Calculated properties

[DFT-PBEsol] PtGaSi (101) (space group P4/nmm), 10.1 Å film: vacuum work function = 4.8 eV
[MVS] Y₄AlSiNO₈ (space group P2₁/c), S_N, 1 in 4: theoretical maximum bandgap in the neighbourhood of the Fermi energy = 2.855 eV, theoretical gap between the highest occupied and lowest unoccupied levels = 1.304 eV [lab value: undoped Y4AlSiNO8 (P21/c): band gap 4.56 eV (powder, 295 K, diffuse reflectance)]
[TASK] β-lutetium pyrosilicate, Rh_Si, 25% Rh: total spin magnetic moment of the cell = 1 μB, maximum local spin moment = 0.583 μB
[DFT-HSE06] BiAlTe₃ (110) (space group P2₁/m), 11.1 Å film: conduction band minimum below the vacuum level = 4.1 eV
[BEEF-vdW] ordered Zr₀.₅Ti₀.₅MoC₂ (010) (space group C2/m), 7.7 Å film: theoretical VBM–CBM gap = 0.0 eV
[DFT-HSE06] Ca3SiO (space group Imma), Cd substituting for Ca (11-fold site), 1 in 18: theoretical maximum bandgap in the neighbourhood of the Fermi energy = 0.326 eV, theoretical gap between the highest occupied and lowest unoccupied levels = 0.326 eV [lab value: undoped Ca3SiO (Imma): band gap 0.87 eV (powder, diffuse reflectance)]
[GAM] Ni₃InSnSe₂ (space group R3̄m), neutral v_Se, 28-atom cell, from the pure elements: E_form = 1.3 eV
[DFT-PBEsol] BaAgSbSe₃ (space group P2₁/m): theoretical VBM–CBM gap = 0.7 eV
[DFT-r2SCAN] K₂SbBr₅ (space group C2): orientationally averaged effective hole mass (harmonic average) = 1.315 mₑ
[HISS] V2Mo5 (space group C2/m), (001) surface, 13.6 Å film (remark: doubtful: it includes the strain energy of another functional's geometry): γ_surf = 3.7 J m-2
[DFT-HSE06] Sr₂La₂O₅ (001) (space group Cmce), 13.6 Å film: theoretical VBM–CBM gap = 3.7 eV
[DFT-r2SCAN] RhPdCu6 (space group P4/mmm), neutral Cu vacancy (next to 8 Cu and 4 Pd), 32-atom cell: DOS near EF (about ±0.4 eV) = 0.648 states/eV per atom
[DFT-r2SCAN] WMoRu5Co (space group Amm2), neutral W-on-Co antisite, 32-atom cell, from the pure elements: E_form = 0.7 eV
[DFT-r2SCAN] AgCuTl₂Cl₆ (space group I4/mmm), neutral Tl_Cl (site 1 of 2), 30-atom cell, from the pure elements (remark: doubtful: the cell's symmetry or starting geometry may have kept it from a lower structure): E_form = 0.2 eV
[PET-OMat-S (machine-learned potential)] La2RuZn4 (space group P4/nmm), (100) surface, 7.1 Å film: γ_surf = 0.9 J m-2
[DFT-PBEsol] Hf₃Fe₂In (110) (space group P4/mmm), 12.9 Å film: γ_surf = 1.9 J m-2
[r²SCAN+D3(BJ)] SbGaTe₃ (space group P2₁/m), atomically thin sheet, 2 layers: cleaving energy = 0.3 J m-2
[DFT-PBEsol] K₄PdAs₂ (0001) (space group R3̄m), 9.2 Å film: DOS near EF (about ±0.2 eV) = 0.714 states/eV per atom
[rVV10] BiSbTe3 (space group Pmn21), sheet, 1 layer: theoretical VBM–CBM gap = 0.8 eV
[DFT-PBEsol] Ru2Ni2Cu3 (space group R3m), (11-20) surface, 3.9 Å film: γ_surf = 2.5 J m-2
[DFT-r2SCAN] ordered In₀.₆Ga₀.₄As₀.₆Sb₀.₄ (space group F222), Ge_Ga, 1 in 6: a-axis lattice constant = 6.138 Å, unit cell dimension b = 6.139 Å, cell length c = 30.64 Å, mean dopant-site bond length (CN = 4) = 2.635 Å, relative change in volume per atom = 0.710 %
[HSEsol+SOC] NbAu (space group Cmme): DOS near EF (about ±0.2 eV) = 0.583 states/eV per atom, average band velocity magnitude at EF = 5.475 10⁵ m/s
[r²SCAN+rVV10+SOC] YNiSn (space group P31m), Al_Sn, 1 in 9: DOS near EF (about ±0.4 eV) = 0.465 states/eV per atom
[r²SCAN+SOC] Zr₄GaC₂ (space group Cmcm), neutral v_Zr (4-fold site), 42-atom cell: DOS near EF (about ±0.4 eV) = 0.484 states/eV per atom
[r²SCAN+D3(BJ)-ATM] Ba3Ga3Si2NbO14 (space group P321), K substituting for Ba, 1 in 6: total spin magnetic moment of the cell = 1 μB, maximum local spin moment = 0.430 μB
[DFT-r2SCAN] CsVSe₂ (100) (space group C2/c), 10.5 Å film: magnetization M = 0.5 μB per atom
[DFT-HSE06] cesium hexabromouranate(IV) (space group Fm3̄m) (remark: doubtful): theoretical VBM–CBM gap = 0.0 eV
[DFT-r2SCAN] CaNiSiGe₂ (100) (space group I4mm), 4.2 Å film: average nearest-neighbor distance ⟨dNN⟩ = 2.466 Å, distance between the top and bottom atomic planes of the slab = 2.841 Å, separation of the closest pair of atoms = 2.254 Å
[BEEF-vdW] HfTaB₄ (space group P6/mmm), vanadium dopant on a Hf site, 1 in 4: ΔE_sub = 1.3 eV
[DFT-PBEsol] Ti₃Ir (space group Fm3̄m): wavenumber of the lowest-lying optical phonon at the Brillouin zone centre (negative if imaginary) = 176.8 cm-1
[DFT-HSE06] ordered PbS₀.₃₇₅Se₀.₅Te₀.₁₂₅ (space group P4/mmm), Br_Se (site 2 of 2), 1 in 8 (remark: doubtful): total spin magnetic moment of the cell = 0.000 μB, maximum local spin moment = 0.000 μB
[DFT-r2SCAN] Sc₂RuCo (space group P4/mmm): DOS near EF (about ±0.4 eV) = 0.568 states/eV per atom